DFT-LDA run on RbKBrI (P4/mmm) (remark: doubtful: it includes the strain energy of another functional's geometry) finished: ΔHf = -1.9 eV/atom
DFT (PBEsol) run on phenacite-type germanium nitride finished: electron effective mass m* = 0.24 m₀
MS1 run on As6BiRb3Se12 (P-3, #147), keeping the K3BiAs6Se12 lattice finished: hole effective mass (harmonic mean over directions) = 1.680 m₀
r2SCAN meta-GGA run on CaIn5O8 (F-43m, #216), at 15 gigapascals finished: calculated E_gap = 0.0 eV
WC run on F4NiSr (Cmcm, #63), keeping the SrHgF4 lattice finished: net spin moment = 0.3 Bohr magnetons per atom
DFT (PBEsol) run on AgLa3O6 (P2/m, #10), keeping the La3CuO6 lattice finished: Hill-averaged shear modulus GH = 57.25 GPa, Young's modulus (Voigt–Reuss–Hill average) = 151.9 GPa, Poisson's ratio νH in the Hill approximation = 0.327, longitudinal wave speed cL in a polycrystal = 5.591 km/s, transverse sound velocity vt of the polycrystalline aggregate = 2.836 km/s
r2SCAN meta-GGA run on KGaTe2 (I-42d) finished: ρ = 4.149 g/cm^3, mean NN distance = 2.849 Å, lattice parameter along the a axis = 7.878 Å, c lattice constant = 9.388 Å, average distance from the K site to its 4 nearest neighbors = 3.505 Å
DFT-LDA run on γ-germanium telluride finished: strong-absorption onset (α = 10 μm⁻¹) = 0.777 eV, power reflection coefficient at 589 nm = 72.75 %, optical constant n at 589 nm = 4.063, k at 589 nm = 5.832, optical constant n at 193 nm = 1.405, k at 193 nm = 1.994 [observed: GeTe (R3m): refractive index = 6 (polycrystal, 298 K, zero-frequency limit, electronic part only)]
WC run on lutetium polonide (P6_3/mmc, #194) finished: wavenumber of the lowest-lying optical phonon at the Brillouin zone centre (negative if imaginary) = 72.75 cm^-1
r2SCAN+rVV10 run on C6H16CoN10O8 (P-1, #2) finished: max. atomic spin moment ms = 2.681 μB
DFT (PBEsol) run on CoFeIn (P3m1, #156) finished: cell volume per atom = 14 Å3/atom
PET-OMAD-S+D3(BJ) (machine-learned potential) run on Ga2S3 (R-3m) finished: cell volume per atom = 18 Å3/atom [observed: Ga2S3 (Cc): volume = 21.34 Å³/atom (294 K, diffraction)]
HSE06 hybrid DFT run on Pt6Ti5W (Cmmm, #65) finished: cell volume per atom = 15 Å3/atom
DFT (PBEsol) run on AuLa (Pm-3m, #221) finished: electronic DOS in a window of about ±0.2 eV centered on the Fermi energy = 0.918 states/eV per atom, average Fermi velocity = 5.769 10⁵ m/s, Hill-averaged shear modulus GH = 17.81 GPa, Young's modulus (Voigt–Reuss–Hill average) = 49.55 GPa, total-energy difference E − E_Pnma = 58.90 meV/atom, Poisson's ratio νH in the Hill approximation = 0.391
SCAN run on Au2CdZn (I4/mmm, #139) (remark: doubtful: it includes the strain energy of another functional's geometry) finished: ΔHf = -0.2 eV/atom
r2SCAN meta-GGA run on Ga3Sb4BN8 (P3m1), on the lattice of Ga3Al4BN8 finished: mean NN distance = 1.842 Å, average distance from the Sb site to its 4 nearest neighbors = 2.053 Å
DFT (PBEsol) run on Ag2In3SnZr2 (Fmmm, #69) finished: ΔHf = -0.3 eV/atom
rev-vdW-DF2 run on SSeSn (P-3m1, #164) finished: cell volume per atom = 25 Å3/atom
r2SCAN meta-GGA run on Ni8As2P (C2/m), +1.6% biaxial strain in the (001) plane finished: lattice parameter along the a axis = 12.98 Å, lattice parameter b = 3.814 Å, c lattice constant = 5.595 Å, ρ = 8.536 g/cm^3, mean NN distance = 2.267 Å, min. P–1NN distance = 2.213 Å
WC run on Fe3N4Ni (P-43m, #215) finished: electronic DOS in a window of about ±0.2 eV centered on the Fermi energy = 0.601 states/eV per atom
HSE06 hybrid DFT run on CrCuS3Sr (P2_1/m, #11), ↑↑↓↓ (remark: doubtful: the k-mesh, or the interpolation on it, may be too coarse) finished: energy relative to the ferromagnetically initialized state = 64.63 meV per Cr atom
HSE06 hybrid DFT run on CuNi6W (P4/mmm, #123) finished: calculated E_gap = 0.0 eV
DFT (PBEsol) run on AlFeGa4 (I4/mcm, #140), uniaxially strained by +2% along [110] finished: mean transverse strain ε_trans = -0.493 %
DFT-LDA run on BaRuGa6 (P4/mmm) finished: electronic DOS in a window of about ±0.2 eV centered on the Fermi energy = 0.446 states/eV per atom